r2SCAN+D4 gives LiSb3O4Cl2 [Amm2] (remark: without LO-TO splitting) a maximum zone-center phonon frequency (no LO-TO splitting) of 587 cm-1.
SevenNet-0 (machine-learned potential) predicts that trigonal LuBaO6I [P312] has a G_VRH of 30.85 GPa, a polycrystalline Young's modulus (Hill) of 80.67 GPa, an elastic modulus C11 of 155.0 GPa, an elastic modulus C12 of 82.64 GPa, an elastic modulus C13 of 41.02 GPa and an elastic modulus C33 of 68.06 GPa.
r2SCAN gives orthorhombic InPt6Pd2 [Imm2] a density of states within about 0.2 eV of the Fermi energy of 0.980 states/eV per atom.
r2SCAN+D3(BJ) predicts that MgSiO3 post-perovskite [Cmcm] (+1.2% uniaxial strain along [100]) has a volume per atom of 8.1 Å³/atom. Measurements on unstrained MgSiO3 (Pbca) find a volume of 10.41 Å³/atom (diffraction).
optPBE-vdW gives rhombohedral Ga2In2AsSb3 [R-3m] a volume per atom of 26.0 Å³/atom.
PET-OMat-S (machine-learned potential) predicts that Au3NbS3Se [R3m] has a min. optical phonon freq. at Γ (imag. as negative) of 20.02 cm-1.
r2SCAN gives rhombohedral WPbF6 [R-3] (remark: doubtful: it includes the strain energy of another functional's geometry) an E_f of -2.42 eV/atom.
PET-OMat-S (machine-learned potential) predicts that chalcopyrite SnCdAs2 (biaxially strained by +1.5% in the (001) plane) has a volume per atom of 30.0 Å³/atom.
WC predicts that orthorhombic NbZr2HfS8 [C222] has an E_f of -1.41 eV/atom.
r2SCAN gives rhombohedral AlLuB2O6 [R-3] (biaxially strained by +0.8% in the (0001) plane) a median of the optical transition energies of 12.27 eV, an energy difference ΔE with respect to the unstrained lattice of 1.385 meV per atom and a direction-averaged in-plane stress σip (positive for tension) of 3.440 GPa.
r2SCAN gives tetragonal NiW4 [I4/m] (biaxially strained by -2% in the (001) plane) a density of states within about 0.2 eV of the Fermi energy of 0.728 states/eV per atom, an energy difference ΔE with respect to the unstrained lattice of 12.70 meV per atom and a direction-averaged in-plane stress σip (positive for tension) of -6.498 GPa.
r2SCAN-L gives hexagonal Bi2FeTa6 [P-62m] (in the Zr6FeBi2 lattice) a density of states within about 0.2 eV of the Fermi energy of 1.256 states/eV per atom.